compound	space group	system	functional	remark	result	observed
tetragonal tungstia (WO3)	P-42_1m, No. 113	-	GGA-PBE	-	formation energy -2.2 eV atom⁻¹	WO3 (P21/c): formation enthalpy = -200.84 kcal/mol (298 K, yellow form)
monoclinic Al3Ga3As5Sb	Cm, No. 8	+2% biaxial (001) strain at constant perpendicular cell length	mBJ	-	harmonic mean of the directional hole effective masses 0.231 m₀	-
rhombohedral AlFe3O6	R3, No. 146	+0.8% uniaxial strain parallel to [0001]	GGA-PBE	-	volume 10 A^3/atom	-
trigonal ordered MoS0.25SeTe0.75	P3m1, No. 156	+2% biaxial strain parallel to (0001)	PBE+D3(BJ)	-	total energy per atom referenced to zero strain 9.880 meV/atom; mean in-plane normal stress in the tension-positive convention 3.625 GPa	-
monoclinic ordered Mg0.375Cd0.125Zn0.5O	Pm, No. 6	+1.2% biaxial strain parallel to (001)	SevenNet-0 (machine-learned potential)	-	total energy per atom referenced to zero strain 1.889 meV/atom; mean in-plane normal stress in the tension-positive convention 1.959 GPa	-
MoSeTe	P-6m2	-	PBE+D3(BJ)	-	length of lattice vector a 3.378 Å; unit-cell edge length c 13.18 Å; theoretical density 7.717 g/cm3; mean nearest-neighbour (NN) spacing 2.621 Å	-
antiperovskite InSc3N	Pm-3m, No. 221	-1% biaxial strain parallel to (001)	GGA-PBE	-	theoretical density 4.975 g/cm3; mean nearest-neighbour (NN) spacing 2.403 Å; minimum first-shell coordination distance d_min of Sc 2.213 Å; distance from Sc to its farthest first-shell neighbor 2.247 Å; out-of-plane strain ε_⊥ for the (001) orientation 0.508 %	-
monoclinic NiPdBa2F9	P2_1, No. 4	-	PBE+U	-	total magnetic moment per atom 0.0 μB/atom	-
orthorhombic Ti2HfSrBa2O9	Cmmm, No. 65	+2% biaxial strain parallel to (001)	MACE-MPA-0 (machine-learned potential)	-	total energy per atom referenced to zero strain 10.07 meV/atom; mean in-plane normal stress in the tension-positive convention 5.754 GPa	-
trigonal ordered WSe1.25Te0.75	P3m1, No. 156	-	DFT-LDA	doubtful: it includes the strain energy of another functional's geometry	formation energy -0.4 eV atom⁻¹	-
orthorhombic ordered Hf0.75Zr0.25O2	Pmm2, No. 25	-	GGA-PBEsol	-	distance from Zr to its farthest first-shell neighbor 2.070 Å	-
bcc copper	-	-	GGA-PBE	-	volume 12 A^3/atom	Cu (Fm-3m): volume = 11.81 Å³/atom (diffraction)
rhombohedral Fe2BiScO6	R3, No. 146	-	GGA-PBEsol	-	highest spin magnetic moment among all atomic sites 3.632 μ_B	-
orthorhombic lanthanum orthotantalate	-	-	HSE06@PBE	-	calculated E_g 5.3 eV	-
monoclinic TcReB4	C2/m, No. 12	+0.75% biaxial strain parallel to (001)	GGA-PBE	-	density of states N(E) averaged over approximately E_F ± 0.4 eV 0.222 states/eV per atom	-
tetragonal GaSc2N3	I4/mmm, No. 139	-3.6% uniaxial strain parallel to [001]	GGA-PBE	-	frequency of the lowest Γ-point optical mode (negative values denote imaginary frequencies) -65.53 cm^-1	-